compound, symmetry, case, theory, computed energy gap [eV], lab value
NiAuPb2, P-3m1, -3.6% biaxial strain in the (10-10) plane, HSE06, 0.0, -
Al2TeSe4, I4/m, -, DD-PBE0, 2.1, -
InI, Cmme, -, HSE06+D3(BJ), 0.0, -
Cd3S2Se, P63mc, -, PBEsol, 0.7, -
TiNbGaC, P63mc, -, r2SCAN, 0.0, -
Mg2PtSi, P63/mmc, on the lattice of Mg2PtAl, HSE06, 0.0, -
BaSn2Ge2, I4/mmm, -, HISS+SOC, 0.0, -
InAl5P6, C222, at the lattice parameters of InAl5As6, PBEsol, 1.7, -
Ba2PdAuP2, P-6m2, external pressure of 2 GPa, r2SCAN, 0.0, -
ordered GeS0.5Se0.5Te, P3m1, -, rMS-RPBEl, 0.0, -
ordered Si0.5Sn0.5, P-6m2, external pressure of 1 GPa, r2SCAN, 0.4, -
Ni4InSn7, P-43m, -, PBEsol, 0.0, -
InSn, Pm-3m, -, HSE06, 0.0, "InSn (phase not stated): band gap = 0 eV (a metal, no gap)"
ordered Zr0.5Ti0.5TaNb2Ge2, I4mm, -, HSE06, 0.0, -
MoRu3, Pmm2, -, HISS, 0.0, -
GaAl2N3, Immm, external pressure of 6 GPa, MGGAC, 4.2, "GaAl2N3 (alloy, P63mc): band gap = 4.87 eV (film, optical transmittance and reflectance)"
Al, -, applied [001]–[110] shear of +1.12%, LDA, 0.0, "unstrained Al (Fm-3m): band gap = 0 eV (a metal, no gap)"
ordered Zn0.25Hg0.75Te, R3m, at the lattice parameters of ZnCd3Te4, HSE06, 0.3, -
PbBrI, R-3m, at 1 GPa, rVV10, 1.8, -
chalcopyrite MgGeP2, -, -, HSE06, 2.1, "MgGeP2 (sphalerite, F-43m): band gap = 2.0 eV"
SrSe, P63/mmc, at the lattice parameters of SrTe, PBEsol, 2.0, "unstrained SrSe (NaCl type, Fm-3m): optical gap = 3.73 eV (300 K, absorption edge)"
Ca2Ni3As, R-3m, -, WC, 0.0, -
TaNiAl2, P4/mmm, -, r2SCAN, 0.0, -
Ru3AgCu2, P4/mmm, -, HISS+SOC, 0.0, -
ZnTlAsSe, R3m, -, r²SCAN+D4, 0.0, -
Rh3P3I5Cl, P31m, -, LDA, 0.0, -
ordered Ba0.8Ca0.2Te, I4/mmm, "+2.4% biaxial strain parallel to (110), zero out-of-plane strain", PBE0, 3.0, -
InGa2AlSb4, P-42m, +2% biaxial strain in the (001) plane, evGW@r²SCAN, 0.6, -
ordered Sc0.25In0.25Al0.5N, P-4m2, external pressure of 5 GPa, r2SCAN, 2.5, -
AgInSe2O8, C2/m, -, HSE06, 3.1, -
Mg2YN, R-3m, -, HSE12+SOC, 0.0, -
SrNbNO2, I4cm, -, PBEsol+DMFT, 2.3, "SrNbNO2 (perovskite, I4/mcm): band gap = 1.8 eV (powder, UV-vis diffuse reflectance spectroscopy)"